First-principles data

| formula | symmetry | case | method | atomic volume [A^3/atom] | lab value |
|---|---|---|---|---|---|
| In3Al2P3As2 | R3m | at 3 GPa | MS0 | 23.8 | - |
| wurtzite CdSe | P63mc | - | DFT (PBEsol) | 28.1 | volume 28.05 Å³/atom (diffraction) |
| ZrSnO4 | Cmmm | - | DFT (r2SCAN) | 12.5 | - |
| ZnS | P63mc | - | r2SCAN+D3(BJ) | 19.3 | volume 19.78 Å³/atom (16-layer polytype, diffraction) |
| Sc4Au3In | R-3m | ε_biax = +2% in the (10-10) plane | r2SCAN+SOC | 20.4 | - |
| MgHg3O4 | Cmcm | - | DFT (PBEsol) | 15.9 | - |
| Ti6InSn | P-6m2 | - | MACE-MPA-0 (machine-learned potential) | 18.0 | - |
| NaLiTe | P-62m | - | MACE-MPA-0 (machine-learned potential) | 24.9 | NaLiTe (Pnma): volume 25.07 Å³/atom (diffraction) |